Calculated properties

crystal; space group; system; theory; remark; result; lab value
Os₄GeSi₃; R3, rhombohedral; under biaxial strain of +1.5% in the (112̄0) plane; GGA-PBE; doubtful; hole mass (harmonic mean over directions) 0.883 m_e; -
CdHgAsCl; P3m1, trigonal; pressure: 0.5 GPa; GGA-PBE; -; computed band gap 0.00 eV; -
Al3P2As; Imm2; -; PET-OMAD-S (machine-learned potential); -; formation energy -0.52 eV per atom; -
hcp Re; P6₃/mmc, hexagonal; -; SevenNet-l3i5 (machine-learned potential); -; volume 15.1 Å³ per atom; volume 14.71 Å³/atom (diffraction)
HgZnSe₂; P3m1, trigonal; uniaxial [11̄00] strain of -1.2%; GGA-PBEsol; -; mean transverse strain 0.407 %; -
ReRh; P4/mmm, tetragonal; uniaxial [110] strain of +2%; LDA; -; "density of states within about 0.2 eV of the Fermi level 0.992 states/eV per atom; mean Fermi velocity 4.939 10⁵ m/s"; -
ScAlP2; P3m1; -; HSE; -; computed smallest direct gap 2.710 eV; -
PbGeC₂; P4̄m2, tetragonal; -; GGA-PBEsol; -; volume 14.8 Å³ per atom; -
NiAl2; I4/mmm; -0.5% biaxial strain in the (001) plane; GGA-PBEsol; -; strain normal to the (001) plane 0.680 %; -
Mn₃Co₃Sn₂; Amm2, orthorhombic; under biaxial strain of -2% in the (001) plane; LDA; -; magnetic moment 1.10 μB per atom; -
HfSiC₂; P6₃mc, hexagonal; under biaxial strain of +0.5% in the (101̄0) plane; HSE06@PBE; -; computed smallest direct gap 1.767 eV; -
Pb₂SnTiO₆; Amm2, orthorhombic; -; GGA-PBEsol; -; "lowest optical phonon at the zone centre (negative if imaginary) -48.73 cm⁻¹; mean electronic relative permittivity 6.566; long-wavelength refractive index (mean over directions) 2.562"; -
SnGe₅N₈; F4̄3m, cubic; +1.6% strain along the [001] axis, no transverse cell relaxation; HSE06@PBE; -; computed smallest direct gap 2.332 eV; -
BeS2; Cccm; +4.5% biaxial strain in the (001) plane; GGA-PBEsol; -; electron effective mass 0.37 electron masses; -
MoSeS; C2/m, monoclinic; under biaxial strain of -2% in the (100) plane; r2SCAN+D3(BJ); doubtful; electron effective mass 0.53 electron masses; -
InGaPAs; Cm, monoclinic; -; GGA-PBE; -; formation energy -0.26 eV per atom; -
Hf₃TiN₄; Pm3̄m, cubic; -; optB88-vdW; -; computed band gap 0.00 eV; -
BiTaS₂Se₂; Cm, monoclinic; +3% strain along the [010] axis, no transverse cell relaxation; PBE+D3(BJ); -; "density of states within about 0.2 eV of the Fermi level 0.242 states/eV per atom; energy relative to the unstrained cell 6.708 meV/atom; uniaxial stress, positive in tension 2.997 GPa"; -
AgBiOTe; P4/nmm; +2.25% shear strain between [100] and [001]; GGA-PBEsol; -; "energy relative to the unstrained cell 1.154 meV/atom; shear stress 0.802 GPa"; -
KLaHf2O6; P4/mmm; -; AM05; doubtful; hole mass (harmonic mean over directions) 1.559 m_e; -
SnO; Pmn2₁, orthorhombic; under biaxial strain of -0.5% in the (010) plane; PBE+D3(BJ); -; volume 18.4 Å³ per atom; unstrained SnO (P4/nmm): volume 17.48 Å³/atom (diffraction)
PbAg2O2; I41/amd; -; MACE-MPA-0 (machine-learned potential); -; formation energy -0.52 eV per atom; -
TaAs; F4̄3m, cubic; -; WC; -; volume 23.6 Å³ per atom; -
beta-CoAl; -; uniaxial [111] strain of +2%; EAM (force field); without LO-TO splitting; highest zone-center phonon 377 cm⁻¹; -
SrC₂N₂S₂; C2/c, monoclinic; under biaxial strain of -2% in the (001) plane; r²SCAN; doubtful; electron effective mass 1.53 electron masses; -
YScO₃; P6₃/mmc, hexagonal; -; r²SCAN; -; computed smallest direct gap 3.697 eV; -
BAlN₂; P3m1, trigonal; -; rSCAN; -; volume 8.2 Å³ per atom; -
CsCl-type CsBr; Pm-3m; -; GW (G0W0@LDA); -; computed band gap 6.49 eV; band gap 7.3 eV
Nb₄As₂O; P6̄m2, hexagonal; -; MACE-MPA-0 (machine-learned potential); -; formation energy -0.57 eV per atom; -
InTe; P6₃/mmc, hexagonal; using the InSe cell parameters; LDA; -; bulk modulus 67 GPa; InTe (I4/mcm): bulk modulus 28.7 GPa (high-pressure diffraction)
InGaSSe; P6̄m2, hexagonal; pressure: 6 GPa; PBE+D3(BJ); -; change in volume -11.96 %; -
SnSiO₄; I4₁/a, tetragonal; -; GGA-PBE; -; volume 10.1 Å³ per atom; -